DFT results

Calculations on Ti₇TaSi₈ [Pmmm, orthorhombic] with LDA yield a volume per atom of 14 A^3/atom.
Calculations on RuPd₅Ge₃ [Amm2, orthorhombic] with PET-OMat-S (machine-learned potential) yield a volume per atom of 15 A^3/atom.
Calculations on CaPb3 [Pm-3m] with PET-OMat-S (machine-learned potential) yield a volume per atom of 31 A^3/atom. Experiment gives it a volume of 29.25 Å³/atom (diffraction).
Calculations on MnSiCO [Cm] (+1.5% biaxial strain in the (001) plane) with PBE yield a volume per atom of 12 A^3/atom.
With PET-OMat-S+D3(BJ) (machine-learned potential), we obtain for zinc oxide a volume per atom of 12 A^3/atom. Experimentally, it has a volume of 11.90 Å³/atom (293 K, diffraction).
Calculations on NaZnAs [P4/nmm] (+0.75% biaxial strain in the (001) plane) with LDA yield a volume per atom of 19 A^3/atom.
With PBEsol, we obtain for ordered Hf₀.₅Zr₀.₅MoN₂ [Pmm2, orthorhombic] a volume per atom of 11 A^3/atom.
With PBEsol, we obtain for vacancy-ordered double perovskite cesium hexachlorotitanate (at 3 GPa) a volume per atom of 25 A^3/atom. In experiments on Cs2TiCl6 (Fm-3m) at ambient pressure, the volume is 29.64 Å³/atom (diffraction).
With SevenNet-l3i5 (machine-learned potential), we obtain for rocksalt sodium iodide a volume per atom of 35 A^3/atom. As measured, it has a volume of 33.90 Å³/atom (diffraction).
With PBEsol, we obtain for YSc2AlN4 [C2] (+0.75% biaxial strain in the (100) plane) a volume per atom of 11 A^3/atom.
With PBE+D3(BJ), we obtain for AlGaBAs₃ [P6₃mc, hexagonal] a volume per atom of 18 A^3/atom.
With PBEsol, we obtain for TiZnLi₂H₈ [P1̄, triclinic] (at 5 GPa) a volume per atom of 7 A^3/atom.
With MS2, we obtain for purple plague (AuAl₂) [Fm3̄m, cubic] a volume per atom of 18 A^3/atom. Experimentally, AuAl2 (Fm-3m) has a volume of 18.00 Å³/atom (diffraction).
With PET-OMat-S (machine-learned potential), we obtain for Cu2SSe [P3m1] (+1% biaxial strain in the (0001) plane) a volume per atom of 19 A^3/atom.
With MACE-MPA-0+D3(BJ) (machine-learned potential), we obtain for CuKH₂O₂ [C2, monoclinic] a volume per atom of 14 A^3/atom.
With PBEsol, we obtain for Ni₄Co₂FeMn [Pmm2, orthorhombic] a volume per atom of 11 A^3/atom.
Calculations on NiNdO₃ [Pm3̄m, cubic] with PBE yield a volume per atom of 11 A^3/atom. In experiments on NiNdO3 (Pnma), the volume is 11.03 Å³/atom (diffraction).
Calculations on GeSi4C5 [I-4m2] (+1.6% biaxial strain in the (001) plane) with LDA yield a volume per atom of 11 A^3/atom.
With PBEsol, we obtain for zinc sulfide [P6₃mc, hexagonal] (+1.6% (0001) biaxial strain) a volume per atom of 20 A^3/atom. As measured, unstrained ZnS (16-layer polytype, P63mc) has a volume of 19.78 Å³/atom (diffraction).
With PBE+D3(BJ), we obtain for 2H-SnS2 [P-3m1] a volume per atom of 23 A^3/atom.
With PBE, we obtain for NbZrHf₂O₈ [P4̄m2, tetragonal] a volume per atom of 11 A^3/atom.
Calculations on ordered Ga₀.₅Al₀.₅N [R3m, rhombohedral] (+3% (112̄0) biaxial strain) with LDA yield a volume per atom of 11 A^3/atom.
With PBEsol, we obtain for LiInO [P4/mmm, tetragonal] (at 2.5 GPa) a volume per atom of 13 A^3/atom.
With PBE+D3(BJ), we obtain for zinc tin nitride [P6̄m2, hexagonal] a volume per atom of 13 A^3/atom.